Calculated properties

- Ba5Ca2Ta3O15 (space group I4/m): r²SCAN volume 15.0 Å³/atom
- Mn<sub>2</sub>CuAu<sub>6</sub> (space group P4<sub>2</sub>/mnm, No. 136): r²SCAN volume 16.3 Å³/atom
- La<sub>3</sub>NpP<sub>2</sub>N<sub>8</sub> (space group P-3m1, No. 164): r²SCAN volume 13.9 Å³/atom
- CsCr<sub>3</sub>F<sub>9</sub> (space group P6/mmm, No. 191): r2SCAN+U volume 14.5 Å³/atom
- Ti<sub>5</sub>NbRh<sub>4</sub> (space group P4/mmm, No. 123): r²SCAN volume 15.2 Å³/atom
- BaIrGeBi (space group P4/nmm, No. 129): r2SCAN+rVV10 volume 27.4 Å³/atom
- MgMn<sub>2</sub>(PO<sub>4</sub>)<sub>2</sub> (space group C2, No. 5): r2SCAN+U volume 11.6 Å³/atom
- BiFe(SeO3)3 (space group P212121): r2SCAN+U volume 15.2 Å³/atom
- Pb<sub>2</sub>EuS<sub>3</sub> (space group P-3m1, No. 164): r2SCAN+rVV10 volume 26.1 Å³/atom
- K<sub>2</sub>SiO<sub>2</sub>(NH<sub>2</sub>)<sub>2</sub> (space group P2<sub>1</sub>/c, No. 14): r²SCAN volume 11.3 Å³/atom
- La<sub>6</sub>MgCo<sub>3</sub> (space group Cmc2<sub>1</sub>, No. 36): r²SCAN volume 27.4 Å³/atom
- RbGeI<sub>3</sub> (space group Pnma, No. 62): r2SCAN+rVV10 volume 38.0 Å³/atom; vs experiment: RbGeI3 (Pm-3m): volume = 43.07 Å³/atom (diffraction)
- Mn5Co (space group C2/m): r²SCAN volume 13.7 Å³/atom
- CsLiB2Cl8 (space group R-3): r2SCAN+rVV10 volume 23.2 Å³/atom
- YZnF6 (space group Fm-3m): r²SCAN volume 17.0 Å³/atom
- Hf<sub>2</sub>CrB<sub>6</sub> (space group P6/mmm, No. 191): r²SCAN volume 9.3 Å³/atom